DFT-r2SCAN run on orthorhombic AgAu3 [Pmm2, orthorhombic], at 3 GPa finished: lowest ω_opt(Γ) (< 0 if imaginary) = 47.64 cm-1
SevenNet-l3i5 (machine-learned potential) run on SnGe5 [P3m1], at 1.5 GPa finished: lowest ω_opt(Γ) (< 0 if imaginary) = 44.36 cm-1
PET-MAD-S 1.6 (machine-learned potential) run on cubic F6HfMg [Fm-3m, cubic] finished: lowest ω_opt(Γ) (< 0 if imaginary) = 30.87 cm-1
DFT-HSE06 run on T′-lanthanum copper oxide [I4/mmm, tetragonal], -0.75% biaxial strain in the (100) plane finished: lowest ω_opt(Γ) (< 0 if imaginary) = 124.8 cm-1
PET-OMAD-S+D3(BJ) (machine-learned potential) run on orthorhombic Al2Te5 [Cmc2_1, orthorhombic], -1% biaxial strain in the (001) plane finished: lowest ω_opt(Γ) (< 0 if imaginary) = 26.73 cm-1
MACE-MPA-0 (machine-learned potential) run on monoclinic O4Zn2Zr [C2/m, monoclinic] finished: lowest ω_opt(Γ) (< 0 if imaginary) = 76.72 cm-1
DFT-HSE06 run on tetragonal NbRuTa2 [P4/mmm, tetragonal], -2.25% biaxial strain in the (100) plane finished: lowest ω_opt(Γ) (< 0 if imaginary) = 128.3 cm-1
DFT-HSE06 run on monoclinic AgBrCaI2 [C2, monoclinic] finished: lowest ω_opt(Γ) (< 0 if imaginary) = 14.88 cm-1
rVV10 run on monoclinic MoSSe [P2_1/m, monoclinic], on the lattice of ZrSSe finished: lowest ω_opt(Γ) (< 0 if imaginary) = 70.84 cm-1
DFT (LDA) run on tetragonal ordered RbNaSe0.5Te0.5 [P4mm, tetragonal] finished: lowest ω_opt(Γ) (< 0 if imaginary) = 54.25 cm-1
HSE06+D3(BJ) run on trigonal S3TeVZr [P3m1, trigonal] finished: lowest ω_opt(Γ) (< 0 if imaginary) = 34.14 cm-1
r2SCAN+D3(BJ) run on GaSnSe3 [P-31m], +1.5% biaxial strain in the (0001) plane finished: lowest ω_opt(Γ) (< 0 if imaginary) = 39.94 cm-1
DFT-HSE06 run on tetragonal ordered Mg0.25Hg0.25Zn0.5Se [P-4m2, tetragonal], -3% biaxial strain in the (001) plane finished: lowest ω_opt(Γ) (< 0 if imaginary) = 28.65 cm-1
HSEsol run on ZnPt5P [P4/mmm] finished: lowest ω_opt(Γ) (< 0 if imaginary) = 65.68 cm-1
PET-MAD-S 1.6 (machine-learned potential) run on hexagonal O3PtSr [P6_3mc, hexagonal] finished: lowest ω_opt(Γ) (< 0 if imaginary) = -97.65 cm-1
CHGNet 0.3.0 (machine-learned potential) run on tetragonal niobium monoarsenide [I4_1md, tetragonal], +1% biaxial strain in the (110) plane finished: lowest ω_opt(Γ) (< 0 if imaginary) = 74.85 cm-1
DFT-r2SCAN run on cubic AgPd2Zn [Fm-3m, cubic] finished: lowest ω_opt(Γ) (< 0 if imaginary) = 137.8 cm-1
DFT-PBEsol run on chalcopyrite zinc tin diphosphide [I-42d, tetragonal], +1.5% uniaxial strain along [110] finished: lowest ω_opt(Γ) (< 0 if imaginary) = 80.25 cm-1, orientation-averaged phonon thermal conductivity at 300 K = 37.18 W m-1 K-1, κL perpendicular to c at 300 K = 36.45 W m-1 K-1, c-axis lattice thermal conductivity at 300 K = 38.64 W m-1 K-1, average lattice thermal conductivity of the isotopically pure crystal at 300 K = 42.70 W m-1 K-1 [measured: unstrained ZnSnP2 (I-42d): thermal conductivity = 4.2 W/(m K) (polycrystal, 300 K, flash thermal diffusivity)]
DFT-r2SCAN run on cubic BiIn4Sb3 [P-43m, cubic], +0.8% uniaxial strain along [001] finished: lowest ω_opt(Γ) (< 0 if imaginary) = 33.76 cm-1
PET-OMat-S (machine-learned potential) run on tetragonal Ag2LiS4Sb [I-4, tetragonal], +1% uniaxial strain along [110], other dimensions held finished: lowest ω_opt(Γ) (< 0 if imaginary) = 31.42 cm-1
MEAM (force field) run on Cu3Au-type Pt3Ti, at 12 GPa finished: lowest ω_opt(Γ) (< 0 if imaginary) = 138.9 cm-1
PET-OMAD-S (machine-learned potential) run on LaPt2Au [P4/mmm] finished: lowest ω_opt(Γ) (< 0 if imaginary) = 73.73 cm-1
DFT-PBEsol run on trigonal Lu5O9Y [P31m, trigonal] finished: lowest ω_opt(Γ) (< 0 if imaginary) = 76.13 cm-1, average electronic part of the relative permittivity = 4.609, orientation-averaged phonon thermal conductivity at 300 K = 3.103 W m-1 K-1, κL perpendicular to c at 300 K = 3.296 W m-1 K-1, c-axis lattice thermal conductivity at 300 K = 2.718 W m-1 K-1, average lattice thermal conductivity of the isotopically pure crystal at 300 K = 3.105 W m-1 K-1
CHGNet 0.3.0 (machine-learned potential) run on triclinic AlCaGa3O7 [P1, triclinic], +1% uniaxial strain along [010] finished: lowest ω_opt(Γ) (< 0 if imaginary) = 78.68 cm-1